SG4 gives Ba2SnO4 (Fddd) (remark: doubtful) a hole effective mass m_h* harmonically averaged over directions of 1.838 m0.
TM predicts that the manganese cobalt germanide MnCo₂Ge (Fm3̄m) (under biaxial strain of -1% in the (111) plane) has a density of states N(E) averaged over approximately E_F ± 0.2 eV of 0.318 states/eV per atom, a mean Fermi speed of 5.042 10⁵ m/s, a spin polarisation near the Fermi level of 99.24 % and a maximum spin magnetic moment on a single atom of 3.002 μ_B. In experiments on unstrained MnCo2Ge (Fm-3m), the ordered moment is 3.25 μB (for Mn, XMCD).
DFT-r2SCAN gives In6P4AsSb (P3m1) (-3% biaxial strain in the (0001) plane, other dimensions held) a strain energy per atom of 24.58 meV atom⁻¹ and a mean in-plane stress σ_∥ (positive = tensile) of -5.012 GPa.
vdW-DF3-opt1 gives Ti₂SiC MAX phase a formation enthalpy of -0.89 eV/atom.
DFT-HSE06 gives Au2CdSiSe3Te (Cm) a calculated energy band gap of 0.74 eV.
r2SCAN+D3(BJ) predicts that C₂₀H₁₇ClN₂O₄ (P1) (under 4 GPa) (remark: doubtful) has a hole effective mass m_h* harmonically averaged over directions of 2.319 m0.
PET-OMat-S (machine-learned potential) gives the Na-Li-Ac-Bi compound NaLi₂AcBi₂ (P3̄m1) a formation enthalpy of -0.68 eV/atom.
DFT-r2SCAN predicts that the Rh-Ru-Pt compound RhRu₆Pt (P6̄m2) has a volumetric mass density of 13.69 g/cm^3, a mean nearest-neighbour distance of 2.658 angstrom, a length of lattice vector a of 5.430 angstrom, a c-axis length of 4.297 angstrom and a Ru-site bond length averaged over the 12 nearest neighbours of 2.687 angstrom.